First-principles data

According to DFT-r2SCAN, SrO2 (strontium oxide) in Pna21, no. 33 has a bulk elastic modulus of 70 GPa.
According to r²SCAN+rVV10, the (211) surface of SiTe2 in I213 has a γ_surf of 0.3 J/m².
According to DFT-r2SCAN, Hf3Pb2CN in P21/m, no. 11 has a formation energy from the elements of -0.9 eV/atom.
According to r²SCANh, CuMg22InMo8N32 in Cm, no. 8 has a computed band gap with SOC of 2.22 eV, a ρ of 3.92 g/cc and an energy above the lowest-energy combination of other phases of 32 meV/atom.
At the DFT-r2SCAN level, SrLa2Cu2O7 in I4/mmm shows a max. atomic moment of 0.68 μ_B, a Js of 0.00 T and a FM stabilisation energy against the most favourable competing order of -64 meV per magnetic atom.
At the DFT-r2SCAN level, LiZnC in P-3m1 shows a magnetization M of 0.0 μ_B/atom.
According to DFT-r2SCAN, Ca2Pt3Ga in R-3m has a bulk elastic modulus of 127 GPa.
At the r²SCAN+D4 level, Fr3SbTe3 in P213, no. 198 shows a formation energy from the elements of -0.9 eV/atom.
At the DFT-r2SCAN level, Ti3VO6 (titanium vanadium oxide) in R3, no. 146 shows an average volume per atom of 10 Å3/atom.
According to r²SCAN+rVV10, a (001)-oriented surface of CsSrSb (cesium strontium antimonide) in P4/nmm, no. 129 has a VBM depth below vacuum (semi-local functional) of 2.49 eV and an E_vac − E_CBM (semilocal DFT) of 0.54 eV.
At the r²SCAN+rVV10 level, Sc8GeTe12 in P-3m1, no. 164 shows an average surface energy of the equilibrium crystal shape of 0.39 J/m², an area fraction of the dominant facet family in the Wulff shape of 45 %, a flatness of the equilibrium crystal shape of 2.43, an elongation of the equilibrium crystal shape of 1, a sphericity of the equilibrium crystal shape of 0.78 and an E_form (5 nm NP) of -1.136 eV/atom.
At the r²SCANh level, Y11Ga20SbO48 in C2 shows a computed min. direct gap of 3.86 eV, a ρ of 5.87 g/cc and an energy above the lowest-energy combination of other phases of 17 meV/atom.
At the r²SCAN+rVV10 level, Li2Mg3BeIn2Te8 in P-4 shows a formation energy from the elements of -0.8 eV/atom.
At the DFT-r2SCAN level, cubic Y2O3 shows an average volume per atom of 15 Å3/atom. In experiments on Y2O3 (Ia-3), the volume is 14.87 Å³/atom (diffraction).
At the DFT-r2SCAN level, Tc3RuO (technetium ruthenium oxide) in P-3m1, no. 164 (non-spin-polarized) shows a ρ of 10.28 g/cc, a cohesive energy (E_coh) of 6.08 eV/atom and an electronic density of states at the Fermi level N(EF) of 0.551 per eV per atom.
At the DFT-r2SCAN level, the (110) surface of Y2C3 in I-43d shows a H2 adsorption energy ΔE_ads in the molecular state from r2SCAN of -0.20 eV.
At the DFT-r2SCAN level, the (01-13) surface of Ti4ON in P-3m1 shows a work function of 3.8 eV.
At the PBEsol against the same mixture relaxed again level, CuAsTe in Pnma, no. 62 (compare: mixture) shows a PBEsol decomposition energy ΔE_decomp (compound minus competing-phase mixture) of 12 meV/atom.
At the DFT-HSE06 level, Mg3(BO3)2 in R-3 shows a formation energy from the elements of -2.7 eV/atom.
According to HSEsol, MgZn2Se3 (magnesium zinc selenide) in Cmc21, no. 36 has a computed Eg of 2.8 eV.
At the r²SCAN+rVV10 level, ZnV2Si21O48 in C2 shows a magnetization M of 0.0 μ_B/atom.
At the optB86b-vdW level, Sr3HgIn8I32 (strontium mercury indium iodide) in C2/m, no. 12 shows a formation energy from the elements of -0.7 eV/atom.
According to DFT-r2SCAN, K2Zn2ZrS5 in Cmcm has a ρ of 3.24 g/cc, an energy above the lowest-energy combination of other phases of 12 meV/atom and a cohesive energy (E_coh) of 3.93 eV/atom.
According to DFT-r2SCAN, a neutral Mn monovacancy in Mn-Ni-Al compound Mn4Ni5Al3 in P3m1, no. 156 has a vacancy-induced change in total magnetic moment of 3.59 μ_B.
According to vdW-DF-cx, Ta(SeO3)F3 in P3 has a ρ of 5.17 g/cc.
According to r²SCAN+rVV10, corundum-type V2O3 (remark: the magnetic order is undecided) has a magnetization M of 0.0 μ_B/atom.
At the DFT-r2SCAN level, a (101)-oriented surface of Ba8SnO6 (barium tin oxide) in I4/mmm, no. 139 shows a γ_surf of 0.4 J/m².
At the DFT-r2SCAN level, a (111)-oriented surface of TiRu4AlSi2 (titanium ruthenium aluminum silicide) in P4/mmm, no. 123 shows a γ_surf of 2.8 J/m².
At the DFT-r2SCAN level, Pt7Ge (platinum germanide) in I-42m, no. 121 shows a computed Eg of 0.0 eV.
According to DFT-HSE06, inverse spinel NiFe2O4 in P4122, no. 91 has a computed Eg of 3.0 eV.
According to r²SCAN+rVV10, the (010) surface of GaSI in Pca21 has an ionization energy of 6.4 eV.
At the the study of adsorption in HSE06+D4 (starting from r²SCAN's structures) level, a (010)-oriented wolframite-type GaTaO4 surface (slab: large) shows an energy of adsorption of OH from the D4-corrected HSE06 hybrid functional of 2.17 eV.